r²SCAN gives B3C21KNa3 in Cm a net magnetic moment μ of 0.00 Bohr magnetons per atom.
r²SCAN gives α-Fe2O3 in R-3c a volumetric mass density of 5.32 g/cm3, an E_compound − E_competing phases of -80 meV atom⁻¹ and a cohesive energy Ec of 5.26 eV per atom. As measured, it has a density of 5.2 g/cm³ (haematite) and a cohesive energy of 2404.3 kJ/mol, or 4.9838 eV per atom (298.15 K, atomisation enthalpy at 298 K).
r²SCAN predicts that Ca2GeP4Sn3 in R-3m has a volumetric mass density of 4.34 g/cm3, an E_compound − E_competing phases of 205 meV atom⁻¹, a cohesive energy Ec of 3.52 eV per atom and a N(EF) of 0.17 per eV per atom.
HSE06 predicts that monoclinic GeO2 has a cell volume per atom of 9.1 Å³ per atom. In experiments on GeO2 (P42/mnm), the volume is 9.26 Å³/atom (diffraction).
r2SCAN+rVV10 gives a (01-11)-oriented surface of In2Te in P-3m1 a work function φ of 3.79 eV.
r²SCAN predicts that O15Sn3Ta5 in Cm has a cell volume per atom of 14.0 Å³ per atom.
r²SCAN predicts that a (10-13)-oriented surface of CoP2Ru in P6_3/mmc (spin-unpolarized) has a work function φ of 4.99 eV.
r²SCAN gives KTi6Ru6Al2Bi2 in P-4m2 a volumetric mass density of 7.47 g/cm3, an E_compound − E_competing phases of 71 meV atom⁻¹, a cohesive energy Ec of 5.28 eV per atom and a N(EF) of 0.36 per eV per atom.
r²SCAN predicts that OsPdRe3Ti5 in Pm has a compression modulus of 227 GPa.
HSE06 predicts that Cu2HgSiTe3Se in Cm has a computed Eg^dir of 0.81 eV.
r2SCAN+rVV10 gives CoGaS3 in P-3m1 a ΔHf of -0.59 eV per atom.
r2SCAN+rVV10 predicts that Al12BaCd4S12Se9 in Cmm2 has a compression modulus of 36 GPa.
r2SCAN+rVV10 gives PbS in P4/ncc a ΔHf of -0.64 eV per atom. In the lab, PbS (Fm-3m) shows a formation enthalpy of -100 kJ/mol (298 K).
r²SCAN gives a (11-20)-oriented surface of Pd16Si7Zr6 in R3m a surface energy γ of 1.55 J m⁻².
HSEsol gives Ag15Cd7CuGe8Se32Sr in P1 a ΔHf of -0.43 eV per atom.
r²SCAN gives Cu2HgSSe3Sn in Cm a shear modulus μ of 22 GPa and a modulus of elasticity of 60 GPa.
r²SCAN predicts that a (11-21)-oriented surface of PbPd5 in P6/mmm (remark: perhaps lowered by a distortion) has a surface energy γ of 0.87 J m⁻².
the study of doping limits (r2SCAN+rVV10, against HSE06's band edges) predicts that Se2Sn in P4_2/nmc has a Fermi-level limit for hole doping, measured upward from the top of the valence band of -0.55 eV.
r²SCAN gives a (110)-oriented surface of Ca7CuF48Mg16 in C2/m a surface energy γ of 0.79 J m⁻².
HSE06 predicts that Cu2Pb5S8Sr2 in P-1 has a computed Eg of 1.65 eV.
GGA-PBEsol predicts that the (210) surface of Cd2ZnBeTe4 in Pc has a surface energy γ of 0.29 J m⁻².
optB86b-vdW gives GeSe in Cc a volumetric mass density of 5.26 g/cm3 and an E_compound − E_competing phases of 24 meV atom⁻¹. Measurements on GeSe (Pnma) find a density of 5.6 g/cm³.
r²SCAN predicts that Cs2Sc4O7 in P21/c has a net magnetic moment μ of 0.00 Bohr magnetons per atom.
r²SCAN predicts that a (111)-oriented surface of Ge7Ir2Pt in I4/mmm has a work function φ of 4.52 eV.
r2SCAN+rVV10 gives GeNa4P4Sn3 in R3m an energy of exfoliation of 68.9 meV/Å^2 and a non-dispersion part of the exfoliation energy of 55.1 meV/Å^2.
r2SCAN+rVV10 gives IrSbO3 in R-3 a ΔHf of -0.92 eV per atom.
r²SCAN gives the (100) surface of W2AlGeSi2 in Aem2 a surface energy γ of 2.30 J m⁻².
r2SCAN+rVV10 predicts that As20Ga25K9 in P-43m has a net magnetic moment μ of 0.00 Bohr magnetons per atom.
r²SCAN gives Cu12Ga3Rh in P4/mmm a ΔHf of -0.12 eV per atom.
r²SCAN gives ErO2Rb in R-3m (remark: 4f moments left out) a net magnetic moment μ of 0.00 Bohr magnetons per atom.
r²SCAN predicts that CaGa2Pt in Cmcm has a compression modulus of 69 GPa.
r2SCAN+rVV10 gives CaMgS2 in R-3m (remark: no self-trapped carrier was found) a self-trapping energy of the hole polaron of 0.00 eV.